DFT results

Q: What does PET-OMat-S (machine-learned potential) give for AlInN<sub>2</sub> (I-42d)?
A: The V/N is 13.1 Å3/atom.

As measured, InN (P63mc) has a volume of 15.39 Å³/atom (diffraction).
Q: What does GFN1-xTB (tight binding) give for B1 InN (starting from the Pmmn structure)?
A: The V/N is 14.4 Å3/atom.